Calculated properties

- Mg2Pd4Pt2B (space group I4/mmm): r2SCAN cell volume per atom 14.6 A^3/atom
- Cu3Mo2O9 (space group Pnma): r2SCAN cell volume per atom 13.9 A^3/atom [measured: volume = 13.74 Å³/atom (diffraction)]
- Sc4IrPt2Zn (space group R-3m): r2SCAN cell volume per atom 17.6 A^3/atom
- NaLiReBr6 (space group P-31c): r2SCAN+rVV10 cell volume per atom 27.0 A^3/atom
- Ra2CmO4 (space group Pbam): r2SCAN cell volume per atom 19.5 A^3/atom
- Ra4TeSe3 (space group Pmmm): r2SCAN+rVV10 cell volume per atom 41.3 A^3/atom
- La2PtTe (space group P63/mmc): r2SCAN+rVV10 cell volume per atom 30.9 A^3/atom
- CaTi(PO4)2 (space group C2/c): r2SCAN cell volume per atom 12.1 A^3/atom